DFT results

r²SCAN run on Pb3Ru4Si (space group R3), neutral point defect V(Si), periodic cell with 32 atoms (remark: doubtful: the moment doesn't fit the electron count, so bands are partly filled on this k-mesh) finished: total magnetization of the cell = 1.483 μB, highest spin moment of any atom = 0.279 μB
HSE06@PBE run on CCsNS(100) (space group Pnma), 8.2 Å thin film finished: ionization potential = 6.17 eV
PBE+D3(BJ) run on IPTi (space group P3m1) finished: ΔE_f = -0.72 eV/atom
SevenNet-l3i5 (machine-learned potential) run on CoLi2P2V (space group P-4m2) finished: cell volume per atom = 14.1 A^3/atom
GGA-PBE run on SiGeC2 (space group P4/mmm) finished: average DOS within approximately ±0.2 eV of the Fermi level = 0.339 states/eV per atom, average Fermi velocity = 5.402 10⁵ m/s
GGA-PBE run on AlInN8Sc6 (space group P2/m) finished: mixing enthalpy with respect to R-3m Sc3InN4 and R-3m Sc3AlN4 = 17.95 meV atom⁻¹
r²SCAN run on Ca2N(11-20) (space group R-3m), 9.0 Å thin film finished: average DOS within approximately ±0.2 eV of the Fermi level = 0.318 states/eV per atom
GGA-PBEsol run on NaTlO2 (space group R-3m), In substituting for Tl, 1 in 7 finished: substitution energy E_sub = -2.32 eV
GFN1-xTB (tight binding) run on ordered PtS0.5Se1.5 (space group P-3m1), neutral point defect V(Pt) (site 1 of 3), periodic cell with 36 atoms finished: average DOS within approximately ±0.4 eV of the Fermi level = 0.386 states/eV per atom
r²SCAN run on HfZrSi2, (010) film, about 11 Å thick (on the ordered crystal's own axes) finished: work function φ = 3.90 eV
GGA-PBEsol run on Nb7W (space group Im-3m) finished: cell volume per atom = 17.2 A^3/atom
RPBE run on ordered GaP0.25As0.75 (space group I-42m) finished: theoretical largest energy gap near the Fermi level = 0.793 eV, theoretical occupied-unoccupied gap = 0.793 eV; vs expt.: GaP0.25As0.75 (alloy, F-43m): band gap 1.72 eV (film, photoluminescence)
GGA-PBEsol run on ReSb4 (space group P-1) finished: average DOS within approximately ±0.2 eV of the Fermi level = 0.359 states/eV per atom
rev-vdW-DF2 run on HfIrO8Ru2 (space group P2/m) finished: average DOS within approximately ±0.4 eV of the Fermi level = 0.584 states/eV per atom
DFT-LDA run on MoN (space group P63/mmc), neutral point defect V(Mo) (site 1 of 2), 32-atom supercell, N-rich conditions (remark: doubtful: it includes the strain energy of another functional's geometry) finished: defect formation enthalpy ΔH_f = -0.23 eV
DFT-LDA run on hexagonal Si2Ta(0001), 4.4 Å thin film finished: work function φ = 4.57 eV; vs expt.: Si2Ta (P6222): work function 4.71 eV (298 K)